Computed values

GGA-PBEsol gives Sn2Pb2RbCsO7 (space group P3) a crystal density of 5.687 g/cc, a mean nearest-neighbour distance of 2.159 Å, a cell length a of 6.172 Å, a c lattice constant of 8.694 Å, an average nearest-neighbor distance around Cs (CN = 9) of 3.200 Å and an average nearest-neighbor distance around Rb (CN = 9) of 3.183 Å.
DFT-LDA gives Ga4SbAs3 (space group P-43m) (remark: doubtful) a crystal density of 5.527 g/cc.
GGA-PBEsol gives SiGe3O8 (space group P-4m2) a crystal density of 2.608 g/cc, a mean nearest-neighbour distance of 1.673 Å, a cell length a of 5.516 Å, a c lattice constant of 7.826 Å, an average nearest-neighbor distance around Si (CN = 4) of 1.616 Å and an average nearest-neighbor distance around Ge (CN = 4) of 1.716 Å.
r²SCAN predicts that YAl5N6 (space group P2/m) has a crystal density of 4.549 g/cc, a mean nearest-neighbour distance of 2.033 Å, a cell length a of 5.175 Å, a cell length b of 2.975 Å, a c lattice constant of 7.300 Å and a ∠(a, c) of the conventional cell of 90.09 °.
r2SCAN+D3(BJ) gives ZrW2TaSe8 (space group Pmm2) a crystal density of 7.996 g/cc, a mean nearest-neighbour distance of 2.562 Å, a cell length a of 3.416 Å, a cell length b of 12.95 Å, a c lattice constant of 5.971 Å and an average nearest-neighbor distance around Se (CN = 3) of 2.589 Å.
GGA-PBE gives BiAu3Ag2 (space group R32) a crystal density of 13.94 g/cc, a mean nearest-neighbour distance of 2.910 Å, a cell length a of 5.507 Å, a c lattice constant of 13.82 Å, an average nearest-neighbor distance around Au (CN = 12) of 3.069 Å and an average nearest-neighbor distance around Ag (CN = 12) of 3.057 Å.
GGA-PBE gives Cd3Zn2MgO6 (space group Cm) a crystal density of 5.658 g/cc, a mean nearest-neighbour distance of 2.047 Å, a cell length a of 12.76 Å, a cell length b of 3.428 Å, a c lattice constant of 8.145 Å and a ∠(a, c) of the conventional cell of 104.3 °.
r2SCAN+D3(BJ) predicts that NbMoS2Se2 (space group Pm) has a crystal density of 5.688 g/cc, a mean nearest-neighbour distance of 2.459 Å, a cell length a of 5.757 Å, a cell length b of 3.326 Å, a c lattice constant of 12.53 Å and a ∠(a, c) of the conventional cell of 90.53 °.
GGA-PBE predicts that ZrHfS2O2 (space group Cmmm) has a crystal density of 5.879 g/cc, a mean nearest-neighbour distance of 2.261 Å, a cell length a of 6.869 Å, a cell length b of 8.844 Å, a c lattice constant of 3.402 Å and an average nearest-neighbor distance around O (CN = 3) of 2.138 Å.
GGA-PBE predicts that Ba2SrSn3O9 (space group P-3m1) has a crystal density of 6.678 g/cc, a mean nearest-neighbour distance of 2.242 Å, a cell length a of 5.871 Å, a c lattice constant of 7.183 Å, an average nearest-neighbor distance around Ba (CN = 12) of 2.944 Å and an average nearest-neighbor distance around Sr (CN = 12) of 2.916 Å.
rev-vdW-DF2 gives Ni2CoCl5Br (space group Cm) a crystal density of 3.932 g/cc, a mean nearest-neighbour distance of 2.402 Å, a cell length a of 15.33 Å, a cell length b of 3.479 Å, a c lattice constant of 7.065 Å and a ∠(a, c) of the conventional cell of 103.6 °.
When KInTe2 (I4/mcm) is measured, a = 8.598, c = 7.312 Å (296 K, diffraction). GGA-PBEsol predicts that KInTe2 (space group I4/mcm) has a crystal density of 5.097 g/cc, a mean nearest-neighbour distance of 3.028 Å, a cell length a of 8.561 Å, a c lattice constant of 7.274 Å and an average nearest-neighbor distance around In (CN = 4) of 2.826 Å.
r²SCAN gives AgCdAsS3 (space group Cc) a crystal density of 4.801 g/cc, a mean nearest-neighbour distance of 2.354 Å, a cell length a of 6.688 Å, a cell length b of 11.37 Å, a c lattice constant of 7.774 Å and a ∠(a, c) of the conventional cell of 113.6 °.
GGA-PBE gives Ca3Ba3K2 (space group R3m) a crystal density of 2.250 g/cc, a mean nearest-neighbour distance of 4.097 Å, a cell length a of 6.831 Å, a c lattice constant of 33.44 Å and an average nearest-neighbor distance around Ca (CN = 8) of 4.168 Å.
GGA-PBE gives Ga2In2SbP3 (space group R3m) a crystal density of 4.677 g/cc, a mean nearest-neighbour distance of 2.475 Å, a cell length a of 4.188 Å, a c lattice constant of 40.94 Å, an average nearest-neighbor distance around P (CN = 4) of 2.526 Å and an average nearest-neighbor distance around Sb (CN = 4) of 2.680 Å.
GGA-PBEsol predicts that TiHfPb2O6 (space group P4/mmm) has a crystal density of 9.378 g/cc, a mean nearest-neighbour distance of 2.148 Å, a cell length a of 5.674 Å, a c lattice constant of 4.052 Å and an average nearest-neighbor distance around Pb (CN = 12) of 2.847 Å.
GGA-PBEsol gives AgLi3 (space group Pm-3m) a crystal density of 3.252 g/cc, a mean nearest-neighbour distance of 2.853 Å, a cell length a of 4.035 Å, an average nearest-neighbor distance around Li (CN = 12) of 2.853 Å and an average nearest-neighbor distance around Ag (CN = 12) of 2.853 Å.
GGA-PBEsol gives SiGeO4 (space group F-43m) a crystal density of 2.412 g/cc, a mean nearest-neighbour distance of 1.628 Å, an average nearest-neighbor distance around Si (CN = 4) of 1.611 Å and an average nearest-neighbor distance around Ge (CN = 4) of 1.716 Å.
Measurements on PdTe2 (Cd(OH)2 (C6) type, P-3m1) find a density of 8.3 g/cm³ (single crystal, X-ray density). GGA-PBEsol predicts that PdTe2 (space group Pa-3) has a crystal density of 8.456 g/cc, a mean nearest-neighbour distance of 2.714 Å, a cell length a of 6.574 Å and an average nearest-neighbor distance around Te (CN = 4) of 2.782 Å.
GGA-PBE gives BaSrTi2O6 (space group Fm-3m) a crystal density of 5.502 g/cc, a mean nearest-neighbour distance of 2.153 Å, a cell length a of 7.953 Å, an average nearest-neighbor distance around Sr (CN = 12) of 2.812 Å and an average nearest-neighbor distance around Ba (CN = 12) of 2.812 Å.
GGA-PBEsol gives GeSn3O8 (space group P-4m2) a crystal density of 2.894 g/cc, a mean nearest-neighbour distance of 1.833 Å, a cell length a of 6.071 Å, a c lattice constant of 8.669 Å and an average nearest-neighbor distance around Sn (CN = 4) of 1.911 Å.
GGA-PBE predicts that Tl3NS3 (space group R3m) has a crystal density of 6.633 g/cc, a mean nearest-neighbour distance of 2.311 Å, a cell length a of 9.586 Å, a c lattice constant of 6.827 Å and an average distance between each S atom and its closest neighbour of 1.751 Å.
GGA-PBE gives InAl3N4 (space group C2/m) a crystal density of 5.414 g/cc, a mean nearest-neighbour distance of 2.048 Å, a cell length a of 9.959 Å, a cell length b of 2.988 Å, a c lattice constant of 5.267 Å and a ∠(a, c) of the conventional cell of 99.77 °.
As measured, Fe3C (Pnma) has a density of 7694 kg/m³ (298 K). GGA-PBEsol predicts that Fe3C (space group R-3c) has a crystal density of 7.796 g/cc, a mean nearest-neighbour distance of 1.879 Å, a cell length a of 4.551 Å, a c lattice constant of 12.79 Å and an average nearest-neighbor distance around Fe (CN = 2) of 1.879 Å.